Calculated properties

Ru3Co2NiCu2 (C222), Pd substituting for Co (site 2 of 2), 1 in 8 / DFT-PBEsol / density of states N(E) averaged over approximately EF ± 0.4 eV: 1.322 states/eV per atom / spin polarisation near the Fermi level: -14.45 % / total spin moment per cell: 9.648 Bohr magnetons / largest atomic spin magnetic moment: 1.064 Bohr magnetons
YScSi3Ge3 (C2/m) / WC (remark: doubtful: it includes the strain energy of another functional's geometry) / mixing energy relative to Y₂Si₃Ge₃ and Sc₂Si₃Ge₃ in the C2/m structure: 15.52 meV/atom
AuIn2 (Fm-3m), Mn substituting for Au, 1 in 8 / DFT-PBEsol (remark: doubtful: a missing or small moment may come from starting with too little spin, or none) / substitution energy: 2.01 eV
Ti2RhPtCu2Al2 (P-4m2), neutral Cu vacancy (site 2 of 2), 32-atom cell / r2SCAN-L / density of states N(E) averaged over approximately EF ± 0.4 eV: 0.612 states/eV per atom
Ti2Ta2Nb2C3 (C2/m), (001) surface, 21.7 Å film / DFT (r2SCAN) / WF: 4.51 eV
rhombohedral AmSb (R3̄m), La_Am defect, site fraction 1/14 / DFT-PBEsol / lattice constant a: 4.389 angstrom / unit-cell parameter c: 10.91 angstrom / ⟨dNN⟩ (dopant site, 6-fold coordination): 3.189 angstrom / per-atom volume change ΔV/V0: 0.795 %
hexagonal Ni₃ZnMg₄O₈ (P6̄m2) / AM05+U / largest atomic spin magnetic moment: 1.762 Bohr magnetons
orthorhombic Al₂Se₂Te (Immm) / DFT-PBEsol / density of states N(E) averaged over approximately EF ± 0.4 eV: 0.318 states/eV per atom / G_VRH: 30.27 GPa / Hill-averaged Young's modulus: 75.72 GPa / ν_VRH: 0.251 / vL (polycrystal): 4.360 km/s / transverse wave speed cT in a polycrystalline solid: 2.515 km/s
Pd2AgSb, (110) film, about 9 Å thick (on the ordered crystal's own axes) / mBEEF / WF: 4.68 eV
orthorhombic Pd₄Pt₃Hf (Immm) / DFT-PBEsol / density of states N(E) averaged over approximately EF ± 0.2 eV: 0.887 states/eV per atom / G_VRH: 87.16 GPa / Hill-averaged Young's modulus: 231.7 GPa / ν_VRH: 0.329 / vL (polycrystal): 4.593 km/s / transverse wave speed cT in a polycrystalline solid: 2.318 km/s
Pd2AuZn (Fm-3m), (110) surface, 4.4 Å film / DFT (r2SCAN) / WF: 5.02 eV
monoclinic Nb₂BaO₆ (C2/m), (010) facet, 7.8-Å-thick slab / hybrid DFT (HSE06) / average distance from each atom to its closest neighbor: 1.924 angstrom / separation of the film's two opposite outermost atomic planes: 6.379 angstrom / shortest interatomic distance d_min: 1.766 angstrom
Ba2CaWO6 (Fm-3m), (110) surface, 5.9 Å film / hybrid DFT (HSE06) / calculated smallest valence-to-conduction band gap at the same k-point: 3.780 eV; vs measured: bulk Ba2CaWO6 (I4/m): optical gap = 3.6 eV (at room temperature, from the onset of optical absorption)
trigonal ZnCo₂ScGe₂ (P3̄m1) / DFT (r2SCAN) / density of states N(E) averaged over approximately EF ± 0.2 eV: 0.558 states/eV per atom
NiN2S2 (C2/m), neutral N vacancy, 35-atom cell / r2SCAN+rVV10 / average nearest-neighbor outward relaxation at the defect site: 0.468 angstrom / displacement d_max of the most displaced host atom: 2.088 angstrom
Ba2H3Br (P-3m1), O substituting for H (12-fold site), 16.7% O / DFT (r2SCAN) / lattice constant a: 4.385 angstrom / unit-cell parameter c: 7.720 angstrom / ⟨dNN⟩ (dopant site, 12-fold coordination): 2.857 angstrom / per-atom volume change ΔV/V0: -1.955 %
orthorhombic Al₈Rh₂NiCoIr₂ (Imm2) / DFT (r2SCAN) / ΔHf: -0.81 eV atom⁻¹
Ni₆Y₂B, thin (111)-oriented layer, thickness t ≈ 9 Å (ordered-cell indices), La substitution at the outermost Y sites / HSE12 / WF: 2.92 eV
orthorhombic InS (Pnnm), Bi_S defect, site fraction 1/16 / hybrid DFT (HSE06) / calculated maximum gap around the Fermi energy: 0.998 eV / calculated highest occupied to lowest unoccupied eigenvalue gap: 0.000 eV; vs measured: undoped InS (orthorhombic, Pnnm): band gap = 2.11 eV (single crystal, 10 K, optical absorption)
Hf6RuGa2 (P-62m), Ge substituting for Ga, 1 in 6 / DFT (r2SCAN) / substitution energy: -0.58 eV
rhombohedral ordered In₀.₂Al₀.₈P₀.₈As₀.₂ (R3m) / hybrid DFT (HSE06) / calculated E_gap: 1.90 eV
trigonal Ta₂SrO₆ (P3̄1m) / r2SCAN+rVV10 / calculated E_gap: 4.92 eV; vs measured: Ta2SrO6 (phase not stated): band gap = 4.4 eV (powder)
cubic InCuNi₄ (F4̄3m), Oᵢ[0] defect, 24-atom host supercell / HSEsol (remark: not the ground state; doubtful) / density of states N(E) averaged over approximately EF ± 0.4 eV: 0.539 states/eV per atom
rhombohedral Cu₄Co₃ (R3m) / MEAM (force field) / B0: 177 GPa